Calculated properties

Within GGA-PBEsol, CsSn4As3 (#123) (remark: doubtful) is found to have a mean density of states in a window of roughly ±0.2 eV centred on EF of 0.242 states/eV per atom.

Ge2Ta2O7 (#227) (using the Sn2Ta2O7 cell parameters) was studied in GGA-PBEsol, where its calculated electronic band gap equals 2.31 eV.

TiMo (#221) was studied in GGA-PBE, where its ρ equals 7.538 g/cm³, its mean nearest-neighbour distance equals 2.740 Å, its unit-cell edge length a equals 3.164 Å and its d_min(Mo–any atom) equals 2.740 Å.

Experiment gives unstrained RbCl (rocksalt, Fm-3m) a band gap of 8.2 eV (80 K, direct, Γ15(3/2)-Γ1 interband threshold, optical absorption). RbCl (#225) (using the KCl cell parameters) was studied in HSE06@PBE, where its calculated direct band gap equals 6.819 eV.

Within PBEsol+D3(BJ), an atomically thin sheet of BiSbTe3 (biaxially strained in plane by +0.8%) is found to have an ionization potential (IP) of 5.02 eV.

ZnSn (#119) was studied in GGA-PBE, where its ρ equals 6.608 g/cm³, its mean nearest-neighbour distance equals 2.844 Å, its unit-cell edge length a equals 5.475 Å, its lattice parameter c equals 3.086 Å and its mean Zn-site bond distance (CN = 6) equals 2.925 Å.

Experiment gives unstrained Cr2Te3 (P-31c) an ordered moment of 2.1 μB (for Cr, neutron diffraction). Within HSE, Cr2Te3 (R-3) (+1.2% uniaxial strain along [0001]) is found to have a largest local spin magnetic moment μ_spin of 3.172 μ_B.

Experimentally, Co (Fm-3m) has a C12 of 160 GPa (298 K) and a C44 of 92 GPa (298 K). Experimentally, Co (cubic close-packed (fcc), nanocrystalline, Fm-3m) has an ordered moment of 1.8 μB (film, 21.6 nm, for Co, 300 K, SQUID magnetometry). face-centered cubic Co was studied in GGA-PBE, where its elastic tensor component C12 equals 165.4 GPa, its elastic tensor component C44 equals 139.9 GPa and its largest local spin magnetic moment μ_spin equals 1.677 μ_B.